Computed values

Calculations on Ta4AlW5 (P4/mmm, no. 123) (-2.4% biaxial strain in the (100) plane) with DFT (r2SCAN) yield a density of states within about 0.2 eV of the Fermi energy of 0.637 states/eV per atom, a ΔE vs. the undeformed cell of 23.88 meV per atom and an average in-plane normal stress (+ tensile, − compressive) of -10.21 GPa.
With hybrid DFT (HSE06), we obtain for La3Au2 (I4/mmm, no. 139) a density of states within about 0.2 eV of the Fermi energy of 0.817 states/eV per atom.
With DFT (PBEsol), we obtain for CaAg2 (Imma) (+2% biaxial strain in the (001) plane) a mean atomic volume of 22.7 Å^3/atom. In the lab, unstrained CaAg2 (Imma) shows a volume of 23.05 Å³/atom (diffraction).
With PET-OMAD-S (machine-learned potential), we obtain for Li2CaAg2Sb2 (R-3m, no. 166) a mean atomic volume of 21.0 Å^3/atom.
Calculations on MnZn3Pt12 (Im-3m, no. 229) with DFT (PBEsol) yield a lowest Γ-point phonon frequency excluding acoustic modes (imaginary reported as negative) of 53.15 cm⁻¹.
Calculations on TaPd12 (Im-3, no. 204) with r2SCAN-L yield a theoretical E_gap of 0.00 eV.
Calculations on C4H16B5NO11 (P1) (-0.75% biaxial strain in the (001) plane) with HSE12 (remark: doubtful) yield a hole effective mass mh* harmonically averaged over directions of 6.783 m₀.
With DFT (r2SCAN), we obtain for CuAlSTe (I212121) a theoretical E_gap of 1.14 eV.
Calculations on MoAsP (Pca21, no. 29) with hybrid DFT (HSE06) yield a mean atomic volume of 15.5 Å^3/atom.
With SevenNet-l3i5 (machine-learned potential), we obtain for LaTeO (Cmce, no. 64) a mean atomic volume of 23.7 Å^3/atom.
With PET-OMat-S (machine-learned potential), we obtain for Rh2CoSe6 (C2/m, no. 12) a formation energy from the elements of -0.37 eV atom⁻¹.
Calculations on rhombohedral Al4C3 (R-3m, no. 166) with SevenNet-0 (machine-learned potential) yield a formation energy from the elements of -0.15 eV atom⁻¹. In the lab, Al4C3 (R-3m) shows a formation enthalpy of -209 kJ/mol (298 K).
With MGGAC, we obtain for SnHg2ZnTe4 (P-4m2, no. 115) an electron effective mass m* of 0.21 m₀.
Calculations on AcAgTeO6 (P312, no. 149) with SevenNet-l3i5 (machine-learned potential) yield a formation energy from the elements of -1.44 eV atom⁻¹.
With PBEsol+D3(BJ), we obtain for SrZn4Ge3 (P4/mmm, no. 123) a density of states within about 0.2 eV of the Fermi energy of 0.215 states/eV per atom.
With DFT (r2SCAN), we obtain for ZnGa2S2TeSe (P1, no. 1) (-0.8% uniaxial strain along [001]) a median optical excitation energy of 5.547 eV, a ΔE vs. the undeformed cell of 0.431 meV per atom and a uniaxial stress (tension positive) of -0.644 GPa.
Calculations on Ta2Mn4GeSi (P4/mmm, no. 123) with DFT (LDA) yield a density of states within about 0.2 eV of the Fermi energy of 0.949 states/eV per atom and a largest atomic spin magnetic moment of 0.000 Bohr magnetons.
Calculations on Pt3Co5Pd2 (P3m1) with DFT (PBEsol) yield a net spin moment of 1.07 μ_B/atom.
With optB88-vdW, we obtain for ZrTe2 (P63mc, no. 186) a density of states within about 0.2 eV of the Fermi energy of 0.319 states/eV per atom.
Calculations on C7H11NO5 (P-1, no. 2) (-1% uniaxial strain along [010]) with r2SCAN+D3(BJ) (remark: doubtful) yield an electron effective mass m* of 7.19 m₀.
With r2SCAN+D4, we obtain for SiH3F (P21/c) (+0.75% shear strain between [001] and [010]) a ΔE vs. the undeformed cell of 0.004 meV per atom and a τ_shear of 0.023 GPa.
Calculations on MoMnFeZn (F-43m, no. 216) (-4.5% biaxial strain in the (001) plane, other dimensions held) with DFT (PBEsol) yield a net spin moment of 0.20 μ_B/atom.
With WC, we obtain for HfZr2TiN2 (Pm, no. 6) a density of states within about 0.2 eV of the Fermi energy of 0.484 states/eV per atom.
Calculations on Cs2ZnGeSe4 (P4/nbm, no. 125) with DFT (PBEsol) yield a formation energy from the elements of -0.78 eV atom⁻¹.